formula  symmetry  case  experiment  method  remark  result
β-BiFeO₃  -  -  BiFeO3 (R3c): bulk modulus = 100 GPa (powder, synchrotron XRD in a diamond anvil cell at room temperature)  r²SCAN+U  -  compression modulus 181 GPa
ZrAl₂  Cmmm  -  -  DFT (r2SCAN)  -  magnetic moment 0.00 μ_B/atom
Hg₃(AsO₄)₂  R-3m  -  -  Meep, on r²SCAN with the gap of HSE06  -  wire grid polarizer contrast ratio at 193 nm 15.5 dB; wire-grid polarizer transmittance at 193 nm 43 %
Nb₂InC MAX phase  -  -  -  linear response in r²SCAN  -  EPC constant λ calculated with r2SCAN 0.39
CaCu₂O₄  I4₁/a  (211) surface  -  DFT (r2SCAN)  may be polar  γ_surf 1.40 J/m^2
V₂Mn₃Al  P-3m1  -  -  DFT (r2SCAN)  -  magnetic moment 0.68 μ_B/atom
CaMnF₆  R-3  -  -  DFT (r2SCAN)  the magnetic order is undecided  magnetic moment 0.38 μ_B/atom
Ga₄AsP₃  P-43m  -  -  DFT (r2SCAN)  -  direction-averaged CLTE at 300 K (full QHA with r2SCAN) 5.7 10⁻⁶/K; percentage of the positive CTE contribution offset by negative-Grüneisen modes at 300 K (r2SCAN) 5 %